- Sc2TiInO6 (R3): DFT-PBEsol cell volume per atom 11.6 Å³/atom
- PtPd2Al (P4/mmm, no. 123): rMS-RPBEl cell volume per atom 14.5 Å³/atom
- Zr2MoSn2Se10 (P3m1): r2SCAN+rVV10 cell volume per atom 24.9 Å³/atom
- LaCoAlGa (Cmc21, no. 36): hybrid DFT (HSE06) cell volume per atom 18.6 Å³/atom
- cubic spinel CdIn2O4, under 8 GPa pressure: SevenNet-l3i5 (machine-learned potential) cell volume per atom 13.7 Å³/atom; vs lab value: CdIn2O4 (Fd-3m) at ambient pressure: volume = 13.75 Å³/atom (diffraction)
- PbCdSnSe3 (Imm2, no. 44): PET-OMat-S (machine-learned potential) cell volume per atom 27.3 Å³/atom
- CaLaY2Te4 (Imma), Imma order with 62% unlike pairs: PET-OMat-S (machine-learned potential) cell volume per atom 31.3 Å³/atom
- Sc2InGa2N5 (R3m), at 1.5 GPa: DFT-PBEsol cell volume per atom 10.7 Å³/atom
- ordered In0.75Ga0.25P0.5As0.5 (Amm2, no. 38): hybrid DFT (HSE06) cell volume per atom 25.6 Å³/atom
- W6Co6C (Fd-3m, no. 227): DFT-PBE cell volume per atom 12.4 Å³/atom
- BeSe (P-3m1, no. 164): r2SCAN+D3(BJ) cell volume per atom 18.3 Å³/atom
- ordered SnS0.2Te0.8 (R3m, no. 160), +1% isotropic strain within the (11-20) plane: DFT-PBEsol cell volume per atom 29.8 Å³/atom
- HfPt3Se6Te2 (P3m1, no. 156): rev-vdW-DF2 cell volume per atom 23.1 Å³/atom
- ordered Si0.25Ge0.75 (P3m1, no. 156), +3% isotropic strain within the (0001) plane: SCAN cell volume per atom 23.2 Å³/atom
- TiSi3O8 (P2/m, no. 10): DFT (r2SCAN) cell volume per atom 8.4 Å³/atom
- CoPd4Ni2Cu (P4mm): hybrid DFT (HSE06) (remark: doubtful: the cell isn't fully relaxed) cell volume per atom 13.8 Å³/atom
- Ti4BC (Imma, no. 74), under 8 GPa pressure: DFT (r2SCAN) cell volume per atom 13.2 Å³/atom
- fluorite-type SiO2: DFT (r2SCAN) cell volume per atom 7.7 Å³/atom; vs lab value: SiO2 (P3121): volume = 12.56 Å³/atom (diffraction)
- Cu2ZnSiTe4 (P1): DFT (r2SCAN) cell volume per atom 26.6 Å³/atom
- PtCuO4 (I41md, no. 109): PET-OMat-S (machine-learned potential) cell volume per atom 10.6 Å³/atom
- TiGeSeTe3 (Cmc21, no. 36): rev-vdW-DF2 cell volume per atom 27.2 Å³/atom
- CaCrO4 (Imma, no. 74): PET-OMAD-S (machine-learned potential) cell volume per atom 13.8 Å³/atom; vs lab value: CaCrO4 (I41/amd): volume = 13.89 Å³/atom (diffraction)
- Pb2Cd2SnSe5 (P-1), at 4 GPa: DFT (r2SCAN) cell volume per atom 24.9 Å³/atom
- AuCu5 (Pmmn, no. 59), +1.5% axial strain in the [001] direction: DFT (r2SCAN) cell volume per atom 12.6 Å³/atom